Computed values

At the HSE03 level, SrB6(1 1 0) surface [#221] (8.9 Å film) shows a calculated energy band gap of 0.00 eV. Experimentally, bulk SrB6 (cubic hexaboride, Pm-3m) has a band gap of 1.15 eV (single crystal, ARPES).
According to PBEsol, the (0001) surface of Mo3TlTe3 [P63/m] (9.1 Å film) has a calculated energy band gap of 0.17 eV.
At the HSE06@PBE level, SnGeSi2O8 [#6] shows a calculated energy band gap of 4.20 eV.
At the PBE0@PBE level, YInSi2O7 [#5] shows a calculated energy band gap of 6.01 eV.